## Mo2Se3Te (No. 156), +1.2% [11-20] uniaxial strain
PBE+D3(BJ) results
lattice parameter a: 3.335 Å
c-axis lattice parameter: 12.94 Å
density: 7.362 g/cm³
average distance from each atom to its closest neighbor: 2.560 Å
smallest first-neighbour distance of molybdenum: 2.526 Å
distance from Mo to its farthest first-shell neighbor: 2.708 Å

## InGaS3 (No. 155)
DFT-PBEsol results
cell volume per atom: 19.9 Å^3/atom

## rock salt CeSb, -1% equibiaxial strain in (001)
SevenNet-0 (machine-learned potential) results
E(ε) − E(0): 2.849 meV/atom
average in-plane normal stress (+ tensile, − compressive): -1.422 GPa

## ScNbB4 (No. 191)
DFT-PBEsol results
N(E) within ~0.2 eV of EF: 0.158 states/eV per atom
GH: 247.0 GPa
VRH-averaged elastic modulus E: 556.7 GPa
C11: 620.1 GPa
C12: 58.27 GPa
C13: 115.1 GPa

## Sn2STe (Cm)
PET-MAD-S 1.6 (machine-learned potential) results
cell volume per atom: 29.3 Å^3/atom

## Cu2FeGeS4 (I-42m)
revPBE results
magnetic moment per atom: 0.48 Bohr magnetons per atom

## Li2PtGa (F-43m)
optB88-vdW results
cell volume per atom: 14.1 Å^3/atom
experiment: volume 13.97 Å³/atom (diffraction)

## YAlTaNbO8 (No. 3), +2% [010] uniaxial strain
PBE0@PBE results
computed lowest direct bandgap: 6.216 eV

## FeSn2 (No. 123)
DFT-r2SCAN results
N(E) within ~0.2 eV of EF: 0.241 states/eV per atom
⟨vF⟩: 8.085 10⁵ m/s
electron spin polarization in an energy window around EF: 30.23 %
maximum atom-resolved spin moment: 2.246 Bohr magnetons
experiment: FeSn2 (tetragonal, I4/mcm): ordered moment 1.6 μB (for Fe, neutron diffraction)

## NiCoIn (No. 194)
DFT-PBE results
density: 9.105 g/cm³
average distance from each atom to its closest neighbor: 2.537 Å
lattice parameter a: 4.348 Å
c-axis lattice parameter: 5.178 Å
mean bond length between the Co site and its 11 nearest neighbours: 2.696 Å

## NaTa3O8 (No. 59)
DFT-r2SCAN results
remark: doubtful: it includes the strain energy of another functional's geometry
formation energy per atom: -2.99 eV atom⁻¹

## HfZrTi2Si4 (No. 6)
PET-OMat-S (machine-learned potential) results
remark: without LO-TO splitting
highest-frequency Γ mode without LO–TO splitting: 414 cm^-1

## CuTa2P3F3 (No. 8)
DFT (LDA) results
remark: doubtful: it includes the strain energy of another functional's geometry
formation energy per atom: -1.19 eV atom⁻¹

## CrS2 (No. 227)
DFT (LDA) results
magnetic moment per atom: 0.67 Bohr magnetons per atom

## hcp Ru (P63/mmc), +2.25% biaxial strain in the (0001) plane
rev-vdW-DF2 results
N(E) within ~0.2 eV of EF: 0.823 states/eV per atom
⟨vF⟩: 6.576 10⁵ m/s
E(ε) − E(0): 26.30 meV/atom
average in-plane normal stress (+ tensile, − compressive): 12.99 GPa

## monoclinic HfO2 (P21/c)
DFT-PBEsol results
computed electronic band gap: 3.96 eV
experiment: band gap 5.9 eV

## Ti2IrNiSi2 (Pmn21)
DFT (LDA) results
N(E) within ~0.4 eV of EF: 0.654 states/eV per atom

## Nb4CN3 (No. 65), strained +4.5% in shear between [001] and [100]
LAK results
computed electronic band gap: 0.00 eV

## In2AsSb (P-4m2)
DFT-PBEsol results
bulk modulus B0: 50 GPa

## VMnAs (No. 129), +0.75% equibiaxial strain in (100)
DFT-PBE results
remark: doubtful: the cells may differ in a second way, such as a distortion that only some of them made, so their differences needn't come from the stated change
N(E) within ~0.2 eV of EF: 1.085 states/eV per atom
electron spin polarization in an energy window around EF: -2.27 %
maximum atom-resolved spin moment: 2.524 Bohr magnetons

## CsCrS2 (R-3m)
DFT-PBEsol results
remark: without LO-TO splitting
highest-frequency Γ mode without LO–TO splitting: 306 cm^-1

## Ag2InVO5 (No. 99)
CHGNet 0.3.0 (machine-learned potential) results
cell volume per atom: 13.2 Å^3/atom

## KTlBr2 (No. 164)
DFT-PBE results
electron effective mass m*: 0.41 m_e

## SrCaHf2O6 (No. 121), -1.2% equibiaxial strain in (001)
DFT-PBE results
computed lowest direct bandgap: 4.248 eV

## ScP2S4I (No. 123)
PBEsol+SOC results
N(E) within ~0.2 eV of EF: 0.291 states/eV per atom

## B1 BaS, +1% [001] uniaxial strain
DFT-PBEsol results
density: 4.378 g/cm³
average distance from each atom to its closest neighbor: 3.167 Å
smallest first-neighbour distance of sulfur: 3.167 Å
distance from S to its farthest first-shell neighbor: 3.203 Å
mean transverse normal strain: -0.142 %
experiment: unstrained BaS (cubic, Fm-3m): density 4.25 g/cm³ (298 K)

## Ti2PN (No. 123)
SCAN results
N(E) within ~0.2 eV of EF: 0.558 states/eV per atom
⟨vF⟩: 5.455 10⁵ m/s

## cubic Ag2O (Pn-3m), -1% biaxial strain in the (001) plane
DFT-PBEsol results
density: 7.399 g/cm³
average distance from each atom to its closest neighbor: 2.037 Å
smallest first-neighbour distance of oxygen: 2.037 Å
distance from O to its farthest first-shell neighbor: 2.037 Å
ε⊥ (normal to the (001) plane): 1.971 %
experiment: unstrained Ag2O (Pn-3m): density 7.143 g/cm³

## NbMoCSi (No. 156), P3m1 ordered phase, 57% dissimilar pairs
DFT (LDA) results
remark: doubtful: it includes the strain energy of another functional's geometry
total energy minus that of the P3m1 configuration in which 14% of pairs are unlike: -1.432 meV/atom

## Ba2TiRuO6 (No. 38), +1.5% equibiaxial strain in (001)
DFT-r2SCAN results
remark: doubtful
magnetic moment per atom: 0.20 Bohr magnetons per atom

## Cr (Im-3m)
DFT-PBE results
remark: doubtful
N(E) within ~0.2 eV of EF: 0.700 states/eV per atom
⟨vF⟩: 5.234 10⁵ m/s
GH: 127.7 GPa
VRH-averaged elastic modulus E: 329.2 GPa
C11: 496.3 GPa
C12: 141.0 GPa
experiment: shear modulus 115 GPa (bcc, polycrystal), Young's modulus 280 GPa (293 K), C11 339.8 GPa (bcc, 298 K), C12 67.8 GPa (single crystal, 300 K)

## calcite-type InBO3 (R-3c), -1.5% biaxial strain in the (0001) plane, other dimensions held
r2SCAN+rVV10 results
computed lowest direct bandgap: 4.359 eV